DFT results

Y3Ni4Ge4 in Immm, orthorhombic
functional: MACE-MPA-0 (machine-learned potential)
cell volume per atom: 17.1 Å³ per atom

C10H14MgN4O8 in P-1, triclinic, at 2 GPa
functional: r²SCAN+rVV10
remark: doubtful
effective mass of electrons: 2.26 m_0

ZnSnO3 in P4/mbm
functional: rigid-ion Morse (force field)
cell volume per atom: 12.0 Å³ per atom

La2MnZnAs2S2 in P-4m2, tetragonal, under biaxial strain of +1% in the (100) plane
functional: DFT-HSE06
maximum local spin moment: 4.245 μB

Cr3N2 in R-3c, rhombohedral
functional: SevenNet-0 (machine-learned potential)
G_VRH: 61.58 GPa
modulus of elasticity (Hill average): 170.2 GPa
C11: 317.2 GPa
C12: 203.6 GPa
C13: 201.6 GPa
C33: 313.6 GPa

C13H11Br2N2Sb in Cm, monoclinic, at 4 GPa
functional: DFT-r2SCAN
remark: doubtful: two programs disagree under PBEsol
unit-cell edge length b: 16.30 Å
volumetric strain: -21.46 %
expt.: C13H11Br2N2Sb (Cm): a = 7.781, b = 16.546, c = 5.573 Å (single crystal, 120 K, single-crystal X-ray diffraction, on the paper's own axes)

ScZr2Rh4Zn in R-3m, rhombohedral
functional: PET-MAD-S 1.6 (machine-learned potential)
C11: 223.6 GPa
C12: 129.8 GPa
C13: 112.2 GPa
C33: 241.9 GPa
C44: 8.16 GPa

SrAg2Se2 in C2/c, monoclinic, constrained to the SrAg2Te2 lattice
functional: B1WC
calculated minimum vertical band gap: 1.214 eV